Calculated properties

MS-PBEl gives the Sr(Mg)^{0} defect in intermetallic Sr2MgIn7 [P-4m2] (40-atom cell) a density of states N(E) averaged over approximately E_F ± 0.4 eV of 0.328 states/eV per atom.
HSEsol predicts that the Rh(Ge) defect in orthorhombic GeSe (1 in 16) (remark: doubtful) has a computed max. energy gap near E_F of 0.702 eV. As measured, undoped GeSe (Pnma) has a band gap of 1.2 eV (optical).
DD-r2SCANH gives the Cd(i)^{0} defect in Cd4HgZnS6 (cadmium mercury zinc sulfide) [P3m1] (36-atom cell) a computed max. energy gap near E_F of 1.780 eV and a computed energy of the lowest unoccupied state relative to the highest occupied state of 1.780 eV.
PBEsol gives YAgS2 [P3m1] a B_0 of 73 GPa.
r2SCAN gives an intermetallic TaIrNiZn(100) slab [I-4m2] (7.8 Å film) a mean distance to the closest neighbouring atom of 2.585 Å, a film thickness t from the outermost nuclear positions of 6.282 Å and a shortest interatomic contact of 2.507 Å.
MACE-MPA-0 (machine-learned potential) predicts that a neutral Zn-on-Pd antisite in SrPdZnGa2 [I-4m2] (25-atom cell, from the pure elements) has a defect formation energy of 0.81 eV.
PBEsol predicts that ordered Na2.5Li0.5As [C2/m] has an a of 8.700 Å, a lattice parameter b of 5.025 Å, a unit cell dimension c of 9.103 Å, a ρ_calc of 2.393 g/cm^3, a mean distance to the closest neighbouring atom of 2.789 Å and an average nearest-neighbor distance around Li (CN = 2) of 2.426 Å.
PBEsol gives a SnGe4S4Te(11-20) slab [R3m] (5.8 Å film) a surface energy σ of 0.38 J/m^2.
OFR2 predicts that intermetallic HfTaAg [P4/nmm] (remark: doubtful: it includes the strain energy of another functional's geometry) has an E_form of -0.06 eV atom⁻¹.
vdW-DF3-opt1 predicts that the V(Se)^{0} defect in CdZn3S3Se [Pma2] (32-atom cell, from the pure elements) (remark: doubtful: it includes the strain energy of another functional's geometry) has a defect formation energy of 2.92 eV.
r2SCAN+rVV10 predicts that Sb substituting for Si (site 1 of 3) in Y2PtNi3Si4 [P-4m2] (1 in 16) has a density of states N(E) averaged over approximately E_F ± 0.4 eV of 0.442 states/eV per atom.
r2SCAN gives an YZnAsO(11-20) slab [R-3m] (5.9 Å film) a computed band-gap energy of 1.40 eV. Experiment gives bulk YZnAsO (P4/nmm) a band gap of 1.9 eV (optical).